First-principles data

Sc2AlN3 (Immm), at 5 GPa / GGA-PBEsol (remark: without LO-TO splitting) / highest zone-center phonon frequency: 640 cm-1
zinc diphosphide (#33) / DFT-LDA (remark: without LO-TO splitting) / highest zone-center phonon frequency: 475 cm-1
chalcopyrite CuInS2 (I-42d), -3% biaxial strain in the (001) plane / r²SCAN (remark: without LO-TO splitting) / highest zone-center phonon frequency: 333 cm-1; vs measured: unstrained CuInS2 (I-42d): highest zone-centre phonon 328 cm⁻¹ (infrared spectroscopy)
silver copper iodide (AgCu<sub>2</sub>I<sub>4</sub>) (#111), (001)-plane biaxial strain: -1.2% / GGA-PBEsol (remark: without LO-TO splitting) / highest zone-center phonon frequency: 169 cm-1
Ta2Se (P4/nmm) / r²SCAN+D3(BJ) (remark: without LO-TO splitting) / highest zone-center phonon frequency: 219 cm-1
magnesium zirconium oxide (MgZr<sub>3</sub>O) (#221) / DFT-LDA (remark: without LO-TO splitting) / highest zone-center phonon frequency: 504 cm-1
MoSi (P213) / GGA-PBEsol (remark: without LO-TO splitting) / highest zone-center phonon frequency: 441 cm-1
Ca<sub>2</sub>Ag<sub>2</sub>Al intermetallic (#71) / DFT-LDA (remark: without LO-TO splitting) / highest zone-center phonon frequency: 275 cm-1